In$_{3}$AlSb$_{2}$Te$_{6}$ (space group #12) was studied in r²SCAN, where its polycrystalline transverse sound velocity equals 1.778 km s⁻¹ and its Debye temperature from elastic wave velocities equals 187.0 K.
Ag$_{2}$TeI$_{4}$ (space group #87) (-0.8% biaxial strain in the (100) plane) was studied in r²SCAN, where its lowest zone-center optical phonon frequency (negative if imaginary) equals 33.30 cm⁻¹.
Within PBEsol, ZrNiCuSi$_{2}$ (space group #119) (+1.2% uniaxial strain along [100]) (remark: without LO-TO splitting) is found to have a top zone-centre optical mode of 511 cm⁻¹.
Ca2ZrTiN4 (space group P4mm) was studied in PBEsol, where its m$_{h}$* (harmonic average over directions) equals 0.484 mₑ, its elastic stiffness c11 equals 150.4 GPa, its elastic stiffness c12 equals 153.5 GPa, its elastic stiffness c13 equals 89.67 GPa and its elastic stiffness c33 equals 202.4 GPa.
Within r²SCAN, V$_{5}$Ga (space group #65) is found to have a formation energy of -0.2 eV atom⁻¹.
Mg3Hg2ZnS6 (space group P3m1) was studied in PBEsol, where its m$_{h}$* (harmonic average over directions) equals 0.340 mₑ, its arithmetic mean of the Voigt and Reuss shear moduli equals 17.77 GPa, its Young's modulus (Voigt–Reuss–Hill average) equals 48.56 GPa, its elastic stiffness c11 equals 84.45 GPa and its elastic stiffness c12 equals 50.09 GPa.
Within SevenNet-0+D3(BJ) (machine-learned potential), Cd$_{4}$Hg$_{2}$Se$_{2}$TeS$_{3}$ (space group #5) is found to have a bulk modulus of 50 GPa.
Within PBEsol+D3(BJ), P (phosphorus) (space group #166) is found to have an atomic volume of 20 Å3/atom. Experiment gives P (Cmce) a volume of 19.03 Å³/atom (293 K, diffraction).
beta-HfMo2O8 (space group C2/c) (+2% biaxial strain in the (001) plane, other dimensions held) was studied in B3PW91, where its calculated direct gap E$_{g}$,dir equals 4.689 eV.
Within PET-OMAD-S (machine-learned potential), MgBe$_{2}$Zn$_{2}$Se$_{5}$ (space group #160) is found to have an elastic stiffness c44 of 20.93 GPa, an isotropic Poisson ratio (VRH) of 0.310, an aggregate compressional wave velocity V$_{P}$ of 4.692 km s⁻¹, a polycrystalline transverse sound velocity of 2.463 km s⁻¹ and a Debye temperature from elastic wave velocities of 298.1 K.
Within PBEsol, HfNbMo$_{2}$N$_{4}$ (space group #10) is found to have a formation energy of -1.0 eV atom⁻¹.
Within PBEsol, BaPtGa (space group P63/mmc) is found to have an out-of-plane (c-axis) ρλ product of 17.07 10⁻¹⁶ Ω m², an isotropic Poisson ratio (VRH) of 0.412, an aggregate compressional wave velocity V$_{P}$ of 3.003 km s⁻¹, a polycrystalline transverse sound velocity of 1.159 km s⁻¹ and a Debye temperature from elastic wave velocities of 132.7 K.
Mg2ZnCu2O5 (space group Imm2) was studied in LDA, where its formation energy equals -1.6 eV atom⁻¹.
YAu$_{2}$In (space group #225) (on the lattice of ZrAu2In) was studied in HSE06, where its lowest zone-center optical phonon frequency (negative if imaginary) equals 81.96 cm⁻¹.
Li$_{3}$MoO$_{3}$F$_{3}$ (space group #146) (+1% biaxial strain in the (0001) plane) was studied in r²SCAN, where its static dielectric constant equals 10.
MnRh$_{2}$Al$_{3}$ (space group #123) (-1.5% biaxial strain in the (001) plane) was studied in LDA, where its magnetization M equals 0.2 Bohr magnetons per atom.
Within PBEsol, Al$_{4}$As$_{3}$Sb (space group #25) (+1% biaxial strain in the (001) plane) (remark: without LO-TO splitting) is found to have a top zone-centre optical mode of 364 cm⁻¹.
InGaAlN3 (space group P3m1) (-1% uniaxial strain along [0001]) was studied in HSE06, where its calculated band gap E$_{g}$ equals 2.0 eV.
Within PET-OMAD-S (machine-learned potential), baddeleyite-type NbNO (space group #14) is found to have an arithmetic mean of the Voigt and Reuss shear moduli of 117.7 GPa, a Young's modulus (Voigt–Reuss–Hill average) of 306.0 GPa, an isotropic Poisson ratio (VRH) of 0.300, an aggregate compressional wave velocity V$_{P}$ of 8.005 km s⁻¹, a polycrystalline transverse sound velocity of 4.278 km s⁻¹ and a Debye temperature from elastic wave velocities of 648.0 K.
Au$_{2}$In$_{3}$Sb (space group #160) was studied in PET-OMAD-S (machine-learned potential), where its bulk modulus equals 71 GPa.
W$_{3}$Mo (space group #129) (on the lattice of Ta3Mo) was studied in r²SCAN, where its room-temperature resistivity equals 9 micro-ohm cm.
Within B3LYP, Zn$_{3}$Sb$_{6}$SeS$_{2}$ (space group #8) is found to have a calculated band gap E$_{g}$ of 1.3 eV.
Within MACE-MPA-0 (machine-learned potential), MnCo (space group #221) is found to have an atomic volume of 12 Å3/atom.
Rb2Ra2O3 (space group C2/m) was studied in PET-MAD-S 1.6 (machine-learned potential), where its arithmetic mean of the Voigt and Reuss shear moduli equals 10.94 GPa, its Young's modulus (Voigt–Reuss–Hill average) equals 29.29 GPa, its isotropic Poisson ratio (VRH) equals 0.339, its aggregate compressional wave velocity V$_{P}$ equals 2.778 km s⁻¹, its polycrystalline transverse sound velocity equals 1.371 km s⁻¹ and its Debye temperature from elastic wave velocities equals 152.1 K.